lead tin oxide PbSnO<sub>2</sub>, 2D sheet | DFT-PBE (remark: without LO-TO splitting) | highest zone-center phonon: 479 cm⁻¹
gallium aluminum nitride GaAl<sub>2</sub>N<sub>3</sub> (P3m1, No. 156), (11-20)-plane biaxial strain: +1% | HSE06@PBE | calculated smallest direct gap: 4.135 eV; vs experiment: GaAl2N3 (alloy, P63mc): band gap 4.87 eV (film, optical transmittance and reflectance)
titanium silicide TiSi (Cmmm, No. 65), (100)-plane biaxial strain: +2% | DFT-PBE | density of states within about 0.2 eV of the Fermi level: 0.612 states/eV per atom | mean in-plane stress, positive in tension: 3.538 GPa
yttrium chromium oxide YCrO<sub>3</sub> (R-3c, No. 167) | B3LYP | calculated smallest direct gap: 4.478 eV | largest spin moment on one atom: 2.366 μB; vs experiment: YCrO3 (Pnma): ordered moment 2.96 μB (for Cr, 4.2 K)